Calculated properties

V6CoNi in Pm-3, (111) surface, nonmagnetic calculation by DFT (r2SCAN) → work function φ 3.89 eV
GeSb3Te6 in R3, (02-21) surface by r2SCAN+rVV10 → surface energy 0.26 J m-2
zinc-blende gallium arsenide in F-43m, (311) surface by DFT (r2SCAN) → surface energy 0.90 J m-2 [lab value: GaAs (zinc-blende, F-43m): surface energy 0.86 J/m² ((110) face)]
Ce2PH4 in R-3m by r2SCAN+D4 → formation enthalpy -0.90 eV/atom
ScGe2 (scandium digermanide) in Cmcm by DFT (r2SCAN) → density 5.72 g/cm³, energy relative to the most stable decomposition products 21 meV atom⁻¹, crystal binding energy relative to isolated atoms 4.50 eV/atom, DOS(E_F) 0.37 per eV per atom
Hg2CdS3 in Cc, temperature: 300, mass of: Cd, mass: 200.6 by Boltzmann equation in r2SCAN, with Cd's mass set to 200.6 → four-phonon contribution to the total scattering rate of heat-carrying phonons at room temperature with one element's mass modified (BTE, r2SCAN) 42.6 %, mean free path Λ_50 at which the normalized cumulative κ_lat reaches 0.5 (r²SCAN BTE, one element's mass modified, T = 300 K) 5.6 nm, r2SCAN phonon thermal conductivity in the a direction at room temperature from Boltzmann transport theory with one element's mass artificially altered 0.67 W m⁻¹ K⁻¹, b-axis lattice thermal conductivity at room temperature (BTE, r2SCAN) with the atomic mass of one element changed 0.64 W m⁻¹ K⁻¹, c-axis lattice thermal conductivity at room temperature from the Boltzmann transport equation in r2SCAN with the atomic mass of one element altered 0.76 W m⁻¹ K⁻¹
Ba3(AsO4)2 (barium arsenate) in R-3m by hybrid DFT (HSE06) → cell volume per atom 15.9 Å^3/atom [lab value: volume 15.63 Å³/atom (diffraction)]
Ta2Au in P4_2/mnm, (100) surface by DFT (r2SCAN) → work function φ 4.71 eV